First-principles data

Within MACE-MPA-0 (machine-learned potential), galena (PbS) [Fm-3m] (at 1 GPa) is found to have a volume per atom of 27 Å³/atom. Measurements on PbS (Fm-3m) at ambient pressure find a volume of 26.15 Å³/atom (diffraction).

lanthanum cobaltate (LaCoO3) [Imma] ((010) in-plane biaxial strain of -3%) was studied in GGA-PBEsol, where its length of lattice vector a equals 5.177 angstrom, its b-axis lattice constant equals 7.832 angstrom, its lattice parameter c equals 5.272 angstrom, its calculated density equals 7.638 g/cm³, its mean NN distance equals 1.992 angstrom and its distance from cobalt to the closest atom in its first coordination shell equals 1.868 angstrom. Experiment gives unstrained LaCoO3 (R-3c) a density of 7280 kg/m³ (298 K, from lattice constants).

Within SevenNet-0 (machine-learned potential), Sc2InN3 [P-3m1] is found to have a C44 of 74.71 GPa.

Within GGA-PBE, La2TiScO6 [R-3] is found to have an electronic DOS g(E_F) of 0.188 states/eV per atom, a spin polarisation in the vicinity of the Fermi level of 99.90 % and a largest local magnetic moment (spin contribution) of 0.832 μB.

titanium orthosilicate (TiSiO4) [P-3m1] was studied in GGA-PBE, where its volume per atom equals 21 Å³/atom.

Within GGA-PBEsol, SrPbSn2O6 [P4/mmm] is found to have a polycrystalline shear modulus in the Voigt-Reuss-Hill approximation of 89.92 GPa, an E_Hill of 227.1 GPa, a C11 of 299.0 GPa, a C12 of 90.19 GPa and a C13 of 89.77 GPa.

Within MACE-MPA-0 (machine-learned potential), TaFe2 [Fd-3m] (remark: without LO-TO splitting) is found to have a highest phonon wavenumber at q = 0 (without LO–TO splitting) of 308 cm-1.

Within PET-MAD-S 1.6 (machine-learned potential), Cu2ClBr [P3m1] is found to have a volume per atom of 21 Å³/atom.

Within GGA-PBEsol, B1 magnesium monoxide ((001) in-plane biaxial strain of +2%) is found to have an ε(0) of 11. In the lab, unstrained MgO (cubic, Fm-3m) shows a static permittivity of 10.

SnPtS4 [P-3m1] (ε_biax = +2% in the (0001) plane, all other strains zero) was studied in PET-OMAD-S+D3(BJ) (machine-learned potential) (remark: doubtful: it relaxed to a cell whose proportions differ from the given one's by over 8%), where its ΔE vs. the undeformed cell equals 10.24 meV per atom and its average in-plane stress (σ_xx + σ_yy)/2 (tensile > 0) equals 4.308 GPa.

alpha-Fe2O3 [R-3c] (spins alternating (10-10) planes) was studied in LAK, where its calculated bandgap equals 1.4 eV. In experiments on Fe2O3 (α, R-3c), the band gap is 2.2 eV (pure).

ZrNbRu2Si2 [Pm] (uniaxially strained by +2% along [100]) was studied in GGA-PBE, where its length of lattice vector a equals 6.737 angstrom, its b-axis lattice constant equals 3.695 angstrom, its lattice parameter c equals 11.23 angstrom, its calculated density equals 7.881 g/cm³, its mean NN distance equals 2.552 angstrom and its distance from niobium to the closest atom in its first coordination shell equals 2.652 angstrom.

Within GGA-PBEsol, TmZn [Pm-3m] is found to have a net spin moment of 0.6 μB per atom.

GaAlO3 [R32] was studied in GGA-PBE, where its volume per atom equals 9 Å³/atom.

Within GGA-PBEsol, Sr3HfSnO7 [I4mm] is found to have a volume per atom of 14 Å³/atom.

Cu2ScN2I [I-4m2] was studied in GGA-PBEsol, where its ΔH_f equals -0.4 eV per atom.

Within rev-vdW-DF2, CCOC (Ca2CuO2Cl2) [I4/mmm] is found to have a length of lattice vector a of 3.857 angstrom, a lattice parameter c of 14.96 angstrom, a calculated density of 3.679 g/cm³ and a mean NN distance of 2.323 angstrom. As measured, it has a = 3.866, c = 14.975 Å (K2NiF4 type, X-ray diffraction).

WMoO6 [Amm2] (pressurized to 3 GPa) was studied in GGA-PBE, where its volume per atom equals 14 Å³/atom.

Within GGA-PBEsol, Sr3Zr3In2N2 [P-4m2] ((001) in-plane biaxial strain of +2.4%) is found to have a volume per atom of 23 Å³/atom.

Within r2SCAN meta-GGA, Mg2Pt [P6222] (-1% biaxial strain in the (10-10) plane) is found to have a lattice parameter c of 13.03 angstrom, a calculated density of 7.311 g/cm³, a mean NN distance of 2.703 angstrom, a distance from magnesium to the closest atom in its first coordination shell of 2.664 angstrom, a maximum first-shell bond length around magnesium of 3.554 angstrom and an out-of-plane strain normal to (10-10) of 0.735 %.

Within GGA-PBEsol, RuFe2Ni [P4/mmm] (uniaxially strained by +3% along [001]) is found to have a mean transverse normal strain of -1.034 %.

Within mBJ, InAlSb2 [P-4m2] (uniaxially strained by +0.5% along [100]) is found to have a m_h* (harmonic average over directions) of 0.162 m_0.

LiCrGe3O8 [Pc] was studied in PBE+U, where its largest local magnetic moment (spin contribution) equals 2.910 μB.

YScAlN3 [C2/m] was studied in GGA-PBEsol, where its calculated minimum direct energy gap equals 1.062 eV.

Within GGA-PBEsol, cubic sodium tetrathioantimonate (uniaxially strained by +2% along [111]) is found to have a length of lattice vector a of 7.108 angstrom, a calculated density of 2.951 g/cm³, a mean NN distance of 2.555 angstrom, a distance from sodium to the closest atom in its first coordination shell of 2.885 angstrom, a maximum first-shell bond length around sodium of 2.976 angstrom and a mean transverse normal strain of -0.861 %. Experimentally, unstrained Na3SbS4 (I-43m) has a = 7.191 Å (powder XRD).

TiMoSi2 [Pmc21] ((100) in-plane biaxial strain of +2.25%) was studied in GGA-PBE, where its volume per atom equals 15 Å³/atom.

rutile niobium(IV) oxide (pressurized to 6 GPa) was studied in r2SCAN meta-GGA, where its density of states N(E) averaged over approximately E_F ± 0.2 eV equals 0.431 states/eV per atom.

Within r2SCAN+D3(BJ), CuBiSeCl2 [Cmcm] (on the lattice of CuBiSCl2) (remark: doubtful) is found to have a m_h* (harmonic average over directions) of 1.128 m_0.

Within EAM (force field), CoFePt2Ni4 [Pmmm] (+1.6% biaxial strain in the (001) plane) is found to have a ΔE vs. the undeformed cell of 2.417 meV per atom and an average in-plane stress (σ_xx + σ_yy)/2 (tensile > 0) of 1.956 GPa.

W3MoGe3Si5 [Cm] was studied in CHGNet 0.3.0 (machine-learned potential), where its volume per atom equals 15 Å³/atom.

InTlTe [Pnma] was studied in GGA-PBEsol, where its calculated density equals 8.425 g/cm³, its mean NN distance equals 3.219 angstrom, its length of lattice vector a equals 6.652 angstrom, its b-axis lattice constant equals 5.599 angstrom, its lattice parameter c equals 9.458 angstrom and its ⟨d⟩ from the In site to its 4 NNs equals 3.226 angstrom.

Within r2SCAN meta-GGA, RuFe2Pd [P4/mmm] (pressurized to 2 GPa) (remark: doubtful) is found to have a net spin moment of 0.0 μB per atom.